r2SCAN+rVV10 run on KEuBr₃ (Cmcm), 151Eu Mössbauer resonance finished: isomer shift against EuF3 (Eu) = -13.6 mm/s, quadrupole coupling (Eu) = 3.74 mm/s, field gradient Vzz (Eu) = 2.97 ×10²¹ V/m², field gradient's asymmetry (Eu) = 0.66
r2SCAN+rVV10 run on C₉H₁₃NO₆ (P2₁) finished: electron density of states mass = 27 m_e, effective density of conduction states at 300 K = 3.5e+21 per cm³, distance to the next conduction band = 0.00 eV, hole mass = 7.7 m_e, hole density of states mass = 12 m_e, effective density of valence states at 300 K = 1e+21 per cm³
r2SCAN meta-GGA run on Cu₃OF₅ (P1̄) finished: net magnetic moment = 0.00 μB/atom
r2SCAN+U run on Cu₂FeIrO₄ (P3̄m1) finished: bulk modulus = 174 GPa
r2SCAN meta-GGA run on Sc₃Rh₂Cu (P4/mmm) finished: unscreened plasma energy of free electrons = 5.04 eV, least unscreened plasma energy over polarisations = 4.77 eV, lowest plasmon = 11.56 eV, plasmonic quality −ε1/ε2 at 633 nm = 0.61, sunlight absorbed by an opaque piece = 41 %, daylight through a 10 nm film = 48 %
r2SCAN meta-GGA run on Y₅P₄Se (Immm) finished: interband ε2 (3 eV) = 8.5, interband ε2 (5 eV) = 8.7
r2SCAN meta-GGA run on SrFe₂Ga₉ (P6/mmm) finished: interband ε2 (0.5 eV) = 23, interband ε2 (0.75 eV) = 25, interband ε2 (1 eV) = 26, interband ε2 (1.25 eV) = 31, interband ε2 (1.5 eV) = 34, interband ε2 (2 eV) = 39
r2SCAN+rVV10 run on Cs₇TaAs₄ (Pmn2₁) finished: formation energy = -0.64 eV/atom
r2SCAN meta-GGA run on YRhPt (Imma) finished: electrons per atom (filled shells, Y 4d) = 2.1, band centre from the Fermi level (filled shells, Y 4d) = -2.91 eV, electrons per atom (filled shells, Rh 4d) = 8.3, band centre from the Fermi level (filled shells, Rh 4d) = -2.58 eV, electrons per atom (filled shells, Pt 5d) = 8.9, band centre from the Fermi level (filled shells, Pt 5d) = -3.86 eV
r2SCAN meta-GGA run on AgCu₂F₆ (P2₁/c) finished: electron mass (along b) = 4.9 m_e, electron mass (at 9° from c) = 19 m_e, electron mass (at 9° from the normal to the bc plane) = 38 m_e
r2SCAN meta-GGA run on alpha-Na₃PO₄ finished: mean Bader basin volume (Na) = 8.5 Å³, mean Bader basin volume (P) = 2.9 Å³, mean Bader basin volume (O) = 17.3 Å³
r2SCAN meta-GGA run on CdMnPa₂O₈ (C2) finished: volume = 12.4 Å³/atom
r2SCAN meta-GGA run on Sr3W2N6 (I4/mmm) finished: daylight through a 10 nm film = 58 %, width of hyperbolic range = 0.41 eV, mean interband ε2 from 800 to 2500 nm = 1.3
r2SCAN meta-GGA run on Na2ZnSe2 (Ibam) finished: mean Bader charge (Na) = 0.86 e, mean Bader charge (Zn) = 0.74 e, mean Bader charge (Se) = -1.23 e
r2SCAN meta-GGA run on W₂NiPt₈ (C2/m) finished: elastic constant (C11) = 434 GPa, elastic constant (C12) = 213 GPa, elastic constant (C13) = 177 GPa, elastic constant (C22) = 359 GPa, elastic constant (C23) = 217 GPa, elastic constant (C33) = 379 GPa
HSE06 hybrid DFT run on KPbPmBr₆ (P3̄1c) (remark: 4f levels left out) finished: calculated least direct gap = 5.06 eV
r2SCAN meta-GGA run on CuBSe₂ (C2/m) finished: interband ε2 (3 eV) = 2.3, interband ε2 (5 eV) = 6.2
r2SCAN meta-GGA run on TaVP (P6̄2m) finished: plasma frequency = 2.15 eV, rms Fermi velocity = 2.61 ×10⁵ m/s, resistivity times mean free path = 29.7 ×10⁻¹⁶ Ω m², lowest plasma frequency = 1.98 eV, highest plasma frequency = 2.44 eV, resistivity times mean free path along best axis = 20.9 ×10⁻¹⁶ Ω m²
r2SCAN meta-GGA run on YP3O9 (C2221) finished: volume = 12.7 Å³/atom; vs observed: YP3O9 (P21/m): volume 14.33 Å³/atom (diffraction)
r2SCAN meta-GGA run on DyCuAl (P6̄2m) finished: interband ε2 (0.5 eV) = 46, interband ε2 (0.75 eV) = 37, interband ε2 (1 eV) = 32, interband ε2 (1.25 eV) = 25, interband ε2 (1.5 eV) = 26, interband ε2 (2 eV) = 18
r2SCAN+U run on CaYPuO₆ (P3̄1c) finished: volume = 14.8 Å³/atom
r2SCAN+U run on BaTm₂NiO₅ (Pnma) finished: mean spins with what they induce (Ni) = 2 μB
r2SCAN meta-GGA run on LaTaSn (P4/nmm) finished: electrons per atom (filled shells, La 5d) = 2.2, band centre from the Fermi level (filled shells, La 5d) = -1.60 eV, electrons per atom (filled shells, La 4f) = 0.1, band centre from the Fermi level (filled shells, La 4f) = -1.16 eV, electrons per atom (filled shells, Ta 5d) = 4.0, band centre from the Fermi level (filled shells, Ta 5d) = -1.49 eV
r2SCAN+rVV10 run on CaY₂Te₃ (P3̄m1) finished: absorption of a small sphere in water (400 to 700 nm) = 15 μm²/μm³, absorption of a small sphere in water (700 to 1350 nm) = 21 μm²/μm³
r2SCAN meta-GGA run on YNi₂Ga₃ (P6/mmm) finished: interband ε2 (0.5 eV) = 73, interband ε2 (0.75 eV) = 62, interband ε2 (1 eV) = 42, interband ε2 (1.25 eV) = 37, interband ε2 (1.5 eV) = 31, interband ε2 (2 eV) = 17
r2SCAN+U shifted to the HSE06 gap run on AlVO₃ (Pnma) finished: refractive index at long wavelengths = 2.10, electronic permittivity = 4.39, refractive index at 589 nm = 2.16, birefringence at long wavelengths = 0.114, birefringence at 589 nm = 0.136, Abbe number = 20
r2SCAN+U+rVV10 run on NaV₃Cl₈ (R3̄m) finished: magnetisation = 0.35 T, spin polarisation at Fermi level = 100 %
r2SCAN meta-GGA run on Ca₃ScIn₁₂ (P4/mmm) finished: mean Bader basin volume (Ca) = 14.4 Å³, mean Bader basin volume (Sc) = 13.7 Å³, mean Bader basin volume (In) = 28.4 Å³
r2SCAN meta-GGA run on spinel MgRh2O4 (Fd-3m) finished: calculated band gap = 1.59 eV
r2SCAN meta-GGA run on LaAgCdF₆ (P4₂nm) finished: nearest neighbours (Cd–F) = 2.21 Å, nearest neighbours (La–F) = 2.33 Å, nearest neighbours (Ag–F) = 2.39 Å
r2SCAN meta-GGA run on V₃Cr₂Ni (P4/mmm) finished: resistivity times mean free path along worst axis = 17.4 ×10⁻¹⁶ Ω m², spin polarisation of current = 17 %
r2SCAN meta-GGA run on TiV2Pd9 (P4/mmm) finished: plasma frequency = 2.48 eV, rms Fermi velocity = 2.53 ×10⁵ m/s, resistivity times mean free path = 23.3 ×10⁻¹⁶ Ω m², lowest plasma frequency = 1.69 eV, highest plasma frequency = 2.79 eV, resistivity times mean free path along best axis = 18.2 ×10⁻¹⁶ Ω m²